Mg2TiO4 (Fd-3m), on the lattice of Mg2SiO4 / optB88-vdW / calculated band gap: 4.70 eV
FeCo2NiB4 (Pm, No. 6) / LDA / shortest distance from Co to its first shell of neighbours: 2.017 Å / longest distance from Co to its first shell of neighbours: 2.127 Å
KLaZr2O6 (P4/mmm, No. 123) / PBE / calculated smallest direct gap: 3.216 eV
In2GaYN4 (Pm, No. 6), uniaxial strain ∥ [001]: +2% / PBEsol / energy relative to the unstrained cell: 2.528 meV/atom / uniaxial stress, positive in tension: 2.850 GPa
NbMo3S8 (P-6m2, No. 187), uniaxial strain ∥ [0001]: -1.5% / LDA / calculated band gap: 0.00 eV
TiPtSi (Pnma) / r²SCAN / volume: 14.8 Å³ per atom
HfVTi2O8 (P422, No. 89) / PBEsol / volume: 9.7 Å³ per atom
K3ZnH5 (I4/mcm), +0.75% biaxial strain in the (100) plane / PBEsol / lattice constant c: 11.07 Å / density: 2.081 g/cm³ / mean distance to the nearest neighbour: 2.122 Å / shortest distance from Zn to its first shell of neighbours: 1.645 Å / longest distance from Zn to its first shell of neighbours: 1.645 Å / strain normal to the (100) plane: -0.541 % [experiment: unstrained K3ZnH5 (I4/mcm): a = 7.582, c = 11.167 Å (diffraction)]
WGeSiO6 (P2, No. 3) / r²SCAN / volume: 15.9 Å³ per atom
Mn3AlC (Pm-3m, No. 221) / PBEsol / density: 6.378 g/cm³ / mean distance to the nearest neighbour: 2.035 Å / lattice constant a: 3.758 Å / mean distance from the Mn site to its 2 nearest neighbours: 1.879 Å [experiment: a = 3.869 Å (powder, X-ray diffraction)]
ordered Ge0.25Si0.75O2 (P3, No. 143) / PBE0@PBE / calculated band gap: 7.40 eV
TlI, isolated sheet, both in-plane lattice constants changed by +1% / PBEsol / hole mass (harmonic mean over directions): 0.298 m_e / energy relative to the unstrained cell: 1.196 meV/atom / mean in-plane stress, positive in tension: 0.320 N/m